Computed values

VMnFe4Si2 (P4/mmm) by r2SCAN meta-GGA => computed band gap 0.00 eV
Cs$_{8}$Cu$_{7}$Cl$_{16}$ (Immm, No. 71) by r2SCAN meta-GGA => net moment 0.00 μB per atom
ThCr2Si2-type LaCo$_{2}$Si$_{2}$ by r2SCAN meta-GGA => density 6.41 g/cm³, energy above competing phases -67 meV/atom, cohesive energy 5.20 eV/atom, states at Fermi level 0.58 per eV per atom
Mg2NiH4 (C2/c) by G₀W₀@r²SCAN => least direct gap by G0W0 from r2SCAN 2.61 eV, excess of the least direct gap over the band gap by G0W0 from r2SCAN 0.11 eV [measured: band gap = 1.68 eV (low-temperature monoclinic, powder, resistivity and reflection)]
CdCrF$_{6}$ (R$\bar{3}$, No. 148) by r2SCAN meta-GGA => volume 13.3 Å³ per atom [measured: volume = 13.42 Å³/atom (diffraction)]
Nb$_{2}$I$_{7}$Br (Cc, No. 9) by r²SCAN+D4 => volume 36.5 Å³ per atom
CsK2Cu3As2 (R-3m) by GGA-PBE => net moment 0.00 μB per atom
BaAlSiH (P3m1) by G₀W₀@r²SCAN => computed excess of the least direct gap over the band gap by G0W0, before the exciton 0.39 eV
Rb$_{3}$ScCl$_{6}$ (R$\bar{3}$m, No. 166), non-spin-polarized by r²SCAN+U => volume 35.3 Å³ per atom [measured: Rb3ScCl6 (Fm-3m): volume = 30.52 Å³/atom (293 K, diffraction)]
TiTc$_{2}$O$_{6}$ (P$\bar{3}$1m, No. 162) by r2SCAN meta-GGA => largest atomic moment 1.32 μB, magnetisation 0.00 T, lead of parallel spins over the best other order -148 meV per magnetic atom
LiMoB4 (P6/mmm) by r2SCAN meta-GGA => shear modulus 131 GPa
YOs$_{4}$B$_{4}$ (P4$_{2}$/nmc, No. 137) by GGA-PBE => net moment 0.00 μB per atom
dilithium manganese silicate (Cc, No. 9) by r²SCAN+U => volume 10.7 Å³ per atom [measured: Li2MnSiO4 (Pmn21): volume = 10.52 Å³/atom (295 K, diffraction)]
BaSrInTaO$_{6}$ (I$\bar{4}$, No. 82), start: r²SCAN by G₀W₀@r²SCAN => least direct gap by G0W0 from r2SCAN 6.45 eV, excess of the least direct gap over the band gap by G0W0 from r2SCAN 0.08 eV
Ba$_{2}$WMoO$_{6}$ (Fm$\bar{3}$m, No. 225), non-spin-polarized by r2SCAN meta-GGA => shear modulus 92 GPa, Young's modulus 238 GPa
KAs$_{2}$Te (Pnma, No. 62) by r²SCAN+rVV10 => energy of formation -0.51 eV per atom
gallium sesquioxide (Pnma, No. 62), non-spin-polarized by GGA-PBE => computed least direct gap 0.66 eV [measured: Ga2O3 (β, C2/m): smallest direct gap = 4.9 eV (ARPES)]
Rb$_{2}$GeH$_{6}$ (Fm$\bar{3}$m, No. 225) by r2SCAN meta-GGA => energy of formation -0.09 eV per atom
ZrFe$_{4}$Ru (F$\bar{4}$3m, No. 216) by r2SCAN meta-GGA => largest atomic moment 2.77 μB, magnetisation 1.59 T, size of the spin polarisation at Fermi level 30 %, lead of parallel spins over the best other order 158 meV per magnetic atom
K$_{4}$NiPdC$_{4}$ (P$\bar{3}$m1, No. 164) by r²SCAN+rVV10 => shear modulus 17 GPa, Young's modulus 45 GPa
Sr$_{2}$CdGe$_{2}$O$_{7}$ (C2/c, No. 15) by r2SCAN meta-GGA => net moment 0.00 μB per atom
YCuTi$_{2}$S$_{6}$ (R$\bar{3}$, No. 148) by r²SCAN+rVV10 => volume 19.6 Å³ per atom
AgBiSBr$_{2}$ (Cmcm, No. 63) by r2SCAN meta-GGA => net moment 0.00 μB per atom
CaAgAs (P-62m) by r2SCAN meta-GGA => computed band gap 0.00 eV